Pb2HgBr4 [C2/m] was studied in r2SCAN+rVV10, where its calculated band gap equals 1.51 eV. Within r2SCAN, the (11-20) surface plane of PdMg3 [P63/mmc] (11.5 Å thick layer) is found to have a calculated band gap of 0.00 eV. The (100) surface plane of Al3In2N5 [C2] (7.3 Å thick layer) was studied in HSE06, where its calculated band gap equals 1.46 eV. Within PBEsol, a (010) thin film of CuAu5 (~8 Å slab cut parallel to the {11-20} planes of the hexagonal parent structure) is found to have a calculated band gap of 0.00 eV. Within HSE06, the (100) surface plane of CuPd2Zr [Pmmn] (4.6 Å thick layer) is found to have a calculated band gap of 0.00 eV. Within HSE06, a (001) thin film of RuNb2 (about 10 Å thick, with tantalum in place of the outermost niobium) is found to have a calculated band gap of 0.00 eV. Measurements on CuCsBr3 (orthorhombic, face-sharing octahedral dimers, C2221) find a band gap of 1.8 eV (powder, 300 K, diffuse reflectance UV-Vis). Within PBEsol, CuCsBr3 [I4/mmm] (remark: doubtful: the gap is so narrow that the bands may be crossed or inverted) is found to have a calculated band gap of 0.14 eV. Within HSE06, Au3Pt [P4/mmm] is found to have a calculated band gap of 0.00 eV. TaCoCuAl [P4mm] was studied in HSE06, where its calculated band gap equals 0.00 eV. Within PBEsol, WMoZr8Ge6 [I-42m] is found to have a calculated band gap of 0.00 eV. NaSO4 [P-1] was studied in r2SCAN, where its calculated band gap equals 4.61 eV. Y4N2Te3 [C2/m] was studied in HLE16, where its calculated band gap equals 1.47 eV. The (001) surface plane of KGeTe3 [P-1] (6.5 Å thick layer) was studied in HSE06, where its calculated band gap equals 0.64 eV. Within HSE06, the (100) surface plane of AlZn2CaSi [I-4m2] (6.0 Å thick layer) is found to have a calculated band gap of 0.00 eV. Within HSE06, a (110) thin film of Ru2MnTa3 (about 9 Å thick, with titanium in place of the outermost manganese) is found to have a calculated band gap of 0.00 eV. Within HSE06, the (110) surface plane of Nb5Te4 [I4/m] (21.8 Å thick layer) is found to have a calculated band gap of 0.00 eV.